Calculated properties

Formula	Symmetry	System	observed	Method	Remark	Result
LiIn2BiI6	R3	-	-	PET-MAD-S 1.6 (machine-learned potential)	-	energy of formation -0.8 eV/atom
Li3NbTe4	P-43m	-	-	DFT-PBEsol	-	hole mass (harmonic mean over directions) 1.132 m_e; shear modulus (Hill average) 2.99 GPa; Young's modulus (Hill average) 7.93 GPa; elastic constant C11 20.12 GPa; elastic constant C12 1.52 GPa
YAg4In	F-43m	-	-	SevenNet-l3i5 (machine-learned potential)	-	energy of formation -0.2 eV/atom
AuGaTe2	I-42d	on the lattice of AgGaTe2	-	DFT (r2SCAN)	-	lowest optical phonon at the zone centre (negative if imaginary) 18.82 cm⁻¹
Sr2ScTaO6	#123	-	-	SevenNet-0 (machine-learned potential)	-	lowest optical phonon at the zone centre (negative if imaginary) -136.1 cm⁻¹
SrO2	C2/c	at 10 GPa	SrO2 (I4/mmm) at ambient pressure: highest zone-centre phonon 865 cm⁻¹ (powder, Raman)	DFT-PBEsol	without LO-TO splitting	top optical phonon 982 cm-1
SrCu2SiSe2Te2	#5	-	-	DFT-PBEsol	doubtful	hole mass (harmonic mean over directions) 0.999 m_e
LaNi2	Fd-3m	on the lattice of LaRh2	-	PBEsol+SOC	-	net moment 0.0 μB/atom